DFT results

At the HSE06 hybrid DFT level, Ta$_2$Ge$_3$ in I4/mmm, No. 139 shows a volume of 16.3 Å³/atom.
At the HSE06 hybrid DFT level, La$_2$FeZnO$_6$ in R$\bar{3}$, No. 148 shows a volume of 11.6 Å³/atom.
At the r2SCAN+SOC level, HfTiZnIn in P4mm, No. 99 ((001) biaxial strain, ε = -1.2%) shows a volume of 18.1 Å³/atom.
According to SevenNet-l3i5 (machine-learned potential), InB3N4 in Cm (+0.5% biaxial strain in the (001) plane) has a volume of 9.1 Å³/atom.
According to rSCAN, IrAsTe in Pmn2$_1$, No. 31 ((100) biaxial strain, ε = -2%) has a volume of 20.2 Å³/atom.
At the PET-OMat-S (machine-learned potential) level, InAl$_2$P$_2$Sb in I$\bar{4}$m2, No. 119 shows a volume of 25.6 Å³/atom.
According to optB88-vdW, SrMgLa$_2$ in Fm$\bar{3}$m, No. 225 has a volume of 35.7 Å³/atom.
In experiments on Se (P21/c) at ambient pressure, the volume is 28.47 Å³/atom (173 K, diffraction). According to rVV10, Se (selenium) in C2/m, No. 12 (under 4 GPa pressure) has a volume of 23.4 Å³/atom.
According to HSE06 hybrid DFT, CaZr2TeO8 in Cmmm has a volume of 12.7 Å³/atom.
According to HSE06 hybrid DFT, La2RuSe in R-3m has a volume of 27.5 Å³/atom.
According to DFT (PBEsol), Au$_2$CuSn in R3m, No. 160 ((10$\bar{1}$0) biaxial strain, ε = -1.5%) has a volume of 18.4 Å³/atom.
At the SCAN+rVV10 level, Si5C in P3m1 (at 4 GPa) shows a volume of 16.0 Å³/atom.
At the r2SCAN meta-GGA level, Cs$_3$Au$_2$Br in Immm, No. 71 (under 2 GPa pressure) shows a volume of 42.3 Å³/atom.
According to vdW-DF3-opt2, Cu$_2$CdGeSe$_3$Te in Cm, No. 8 has a volume of 24.6 Å³/atom.
At the DFT-LDA level, HfMoP in P$\bar{6}$2m, No. 189 shows a volume of 15.1 Å³/atom.
According to optB88-vdW, PbSe$_2$ (lead diselenide) in I4/mcm, No. 140 (+1.5% uniaxial strain parallel to [100]) has a volume of 28.8 Å³/atom.
In the lab, MgCd3 (P63/mmc) shows a volume of 21.22 Å³/atom (diffraction). At the DFT (PBEsol) level, MgCd$_3$ in Pm$\bar{3}$m, No. 221 shows a volume of 20.6 Å³/atom.
According to HSE06 hybrid DFT, PtAu$_5$ in C2/m, No. 12 (under 12 GPa pressure) has a volume of 16.1 Å³/atom.
At the HISS level, Ga4Al3As7 in R3m shows a volume of 22.5 Å³/atom.
At the DFT (PBEsol) level, Hf$_2$GeSiO$_8$ in Cmm2, No. 35 shows a volume of 10.4 Å³/atom.
At the PET-MAD-S 1.6 (machine-learned potential) level, Ta$_5$Cu in Cmmm, No. 65 shows a volume of 17.1 Å³/atom.
At the DFT-LDA level, SiH$_3$Cl (monochlorosilane) in Pmn2$_1$, No. 31 shows a volume of 12.6 Å³/atom.
According to r2SCAN meta-GGA, ZrIrCu in Cmcm, No. 63 (under 5 GPa pressure) has a volume of 15.9 Å³/atom.
According to PET-OMAD-S (machine-learned potential), GaAl$_2$As$_3$ in I$\bar{4}$m2, No. 119 ((110) biaxial strain, ε = +1.2%) has a volume of 23.1 Å³/atom.
At the r2SCAN meta-GGA level, Cs$_2$ThSnS$_4$ in P2/m, No. 10 shows a volume of 31.8 Å³/atom.
According to MACE-MPA-0 (machine-learned potential), SiSn in P6$_3$mc, No. 186 ((0001) biaxial strain, ε = -1.5%) has a volume of 26.8 Å³/atom.
According to HISS, B$_4$N$_2$PAs in P3m1, No. 156 (under 12 GPa pressure) has a volume of 8.6 Å³/atom.
According to optB88-vdW, Rb$_2$H$_2$SSe in Pm, No. 6 has a volume of 27.0 Å³/atom.
At the GFN1-xTB (tight binding) level, In$_5$NP$_3$As in R3m, No. 160 shows a volume of 24.8 Å³/atom.
According to r2SCAN+SOC, CsTlSiCl$_5$Br in Imm2, No. 44 has a volume of 28.7 Å³/atom.
According to DFT (PBEsol), MgAu$_2$Al in P4/mmm, No. 123 has a volume of 16.5 Å³/atom.
At the PET-OMat-S (machine-learned potential) level, ZrTiMo$_2$N$_2$ in Pm, No. 6 shows a volume of 13.0 Å³/atom.